First-principles data

[r2SCAN+U+rVV10] HfV2O7 (space group Pa-3): total (electronic + ionic) dielectric constant = 14.2
[DFT-r2SCAN] Ti2InC MAX phase: ρ_calc = 6.16 g/cm^3, energy relative to competing phases = -42 meV/atom, atomization energy per atom = 5.64 eV per atom, DOS at the Fermi level = 0.28 per eV per atom [lab value: density 6.2 g/cm³ (theoretical density from lattice parameters)]
[DFT-r2SCAN] BeTa2O6 (space group P42/mnm, #136): ρ_calc = 8.30 g/cm^3, energy relative to competing phases = 181 meV/atom, atomization energy per atom = 6.97 eV per atom
[DFT-HSE06] BaHfP2 (space group R-3m, #166): total magnetic moment per atom = 0.00 μB per atom
[DFT-r2SCAN] PtHfO4 (space group Cmmm, #65): shear modulus G = 93 GPa, Young modulus = 248 GPa
[DFT-HSE06] PbRu2O6 (space group P-31m, #162): computed smallest valence-to-conduction band separation at the same k-point = 1.61 eV
[DFT-r2SCAN] BaCa2LaIr (space group P4/mmm): ρ_calc = 4.50 g/cm^3, energy relative to competing phases = 25 meV/atom, atomization energy per atom = 3.78 eV per atom, DOS at the Fermi level = 0.70 per eV per atom
[DFT-r2SCAN] PtBe2 (space group I4/mmm, #139): ρ_calc = 11.33 g/cm^3, energy relative to competing phases = 121 meV/atom, atomization energy per atom = 4.96 eV per atom, DOS at the Fermi level = 0.42 per eV per atom
[Slack's formula on r2SCAN's elastic constants] Mg7Ge2Bi2 (space group P-4m2, #115): lattice thermal conductivity estimated with the Slack equation at 300 K = 2.1 W/(m·K)
[HSE06, on the structure from r2SCAN, of the electrons alone, at long wavelengths] Gd2ZrO5 (space group Cmcm): HSE06 birefringence = 0.046, n_HSE06 = 1.882
[r2SCAN+rVV10] Ba4AgHgGeAs (space group P4/mmm, #123), (101)-oriented surface: γ_surf = 0.61 J m⁻²
[DFT-PBEsol] Si13C14P (space group R3), compare: mixture: GGA-PBEsol atomic volume = 10.24 Å^3/atom, PBEsol formation enthalpy ΔHf at 0 K = -0.216 eV per atom
[DFT-r2SCAN] Pd2B (space group Pbcn, #60): energy relative to competing phases = 9 meV/atom, DOS at the Fermi level = 0.26 per eV per atom
[isotropic Eliashberg theory in PBEsol] Li4RhH5 (space group I4/m): superconducting critical temperature Tc from the isotropic Eliashberg equations = 4.4 K
[DFT-r2SCAN] AgCuO2 (space group P21/c, #14): atomic volume = 11.6 Å^3/atom [lab value: volume 11.88 Å³/atom (diffraction)]
[r2SCAN+rVV10] Be3SiAs2Te2 (space group Pmma, #51): atomic volume = 20.6 Å^3/atom